First-principles data

We ran DFT (LDA) on Cs2HgF4 [I4/mmm, no. 139] (+3% biaxial strain in the (001) plane) and found that its calculated band gap is 2.19 eV.
When rhombohedral K2Sn2O3 [R-3m] is calculated with GW (G0W0@PBE), the calculated band gap is 2.00 eV.
We ran DFT-PBEsol on MgZn2Te3 [Cm, no. 8] (+3% uniaxial strain along [100], other dimensions held) and found that its calculated band gap is 1.14 eV.
When SnCd2Se2Te [P3m1, no. 156] is calculated with PW91, the calculated band gap is 0.00 eV.
We ran GW (G0W0@PBE) on cubic AgTaO3 (+4.5% biaxial strain in the (001) plane, other dimensions held) and found that its calculated band gap is 2.30 eV.
When TiGeSi2O8 [Immm, no. 71] (+2% biaxial strain in the (100) plane, other dimensions held) is calculated with hybrid DFT (HSE06), the calculated band gap is 3.39 eV.
When BPO4 [P1, no. 1] (-2% biaxial strain in the (001) plane) is calculated with HSE06@PBE, the calculated band gap is 7.71 eV.
When HgGaO2 [Cmmm, no. 65] is calculated with vdW-DF-cx, the calculated band gap is 0.00 eV.
We ran DFT-PBEsol on PdNiGe [P4/nmm, no. 129] (-1.5% biaxial strain in the (001) plane) and found that its calculated band gap is 0.00 eV.
When BaTiO3 [Amm2, no. 38] is calculated with GW (G0W0@PBE), the calculated band gap is 3.72 eV. Measurements on BaTiO3 (P4mm) find a band gap of 3.2 eV.
When OsGe [P213, no. 198] (-0.8% biaxial strain in the (111) plane) is calculated with DFT-PBEsol, the calculated band gap is 0.33 eV.
We ran DFT-PBE on ZrTa2TiSi4 [Pmm2] (+1.5% uniaxial strain along [010]) and found that its calculated band gap is 0.00 eV.
When Ga6AlSb7 [Cm, no. 8] is calculated with SCAN, the calculated band gap is 0.00 eV.
When BaSrCaMgSi2O8 [P3m1, no. 156] is calculated with HSE06@PBE, the calculated band gap is 6.45 eV.
When BaMgSeTe [R3m, no. 160] is calculated with GLLB-SC, the calculated band gap is 3.36 eV.
When Al3GaS6 [R3] (+1.5% uniaxial strain along [0001]) is calculated with HSE06@PBE, the calculated band gap is 2.64 eV.
We ran DFT (LDA) on K2NiF4-type Ca2SiO4 [I4/mmm, no. 139] and found that its calculated band gap is 4.14 eV.
We ran hybrid DFT (HSE06) on Bi4S3Te3 [R3m] and found that its calculated band gap is 0.54 eV. Experimentally, Bi2Te1.5S1.5 (alloy, R-3m) has a band gap of 0.2 eV (ARPES at 10-80 K).
We ran GW (G0W0@LDA) on NaCuHfN2 [P-4m2, no. 115] and found that its calculated band gap is 1.04 eV.
We ran GW (G0W0@PBE) on MgCd2ZnO4 [Pm] (+5.4% shear strain between [100] and [010]) and found that its calculated band gap is 1.29 eV.
We ran HSE06@PBE on Ga6Al2TeSe7 [P3m1, no. 156] (at 4 GPa) and found that its calculated band gap is 0.83 eV.
We ran rev-vdW-DF2 on PdCo3GeSi3 [Pm, no. 6] and found that its calculated band gap is 0.00 eV.
When SnGeSeTe [Pmn21, no. 31] (+3% biaxial strain in the (010) plane, other dimensions held) is calculated with PBE0, the calculated band gap is 1.57 eV.
When MgCdZn2Si2O8 [C2] (-1.5% biaxial strain in the (010) plane, other dimensions held) is calculated with SCAN, the calculated band gap is 3.24 eV.
We ran HSEsol on ordered CsCl0.5Br0.5 [P4mm, no. 99] and found that its calculated band gap is 5.44 eV.
We ran DFT (r2SCAN) on a 2D sheet of ordered Mo0.5W0.5Se2 (remark: doubtful: the gap is so narrow that the bands may be crossed or inverted) and found that its calculated band gap is 0.06 eV.
When ordered Hf1.5Zr1.5O [C2, no. 5] is calculated with DFT-PBE, the calculated band gap is 0.00 eV.
We ran HSE06@PBE on SnSiS2Se2 [C2, no. 5] (+3% biaxial strain in the (001) plane) and found that its calculated band gap is 2.59 eV.
We ran DFT (LDA) on Pb2TiSnO6 [Pmm2, no. 25] (-1.2% biaxial strain in the (001) plane) and found that its calculated band gap is 1.92 eV.
When FeCoAgPb [F-43m, no. 216] (at 3 GPa) is calculated with DFT-PBEsol, the calculated band gap is 0.00 eV.
When Pt2Ge [P63/mmc] (at 4.5 GPa) is calculated with optB86b-vdW, the calculated band gap is 0.00 eV.
We ran HSE06@PBE on PbCd2S3 [Cc] and found that its calculated band gap is 2.57 eV.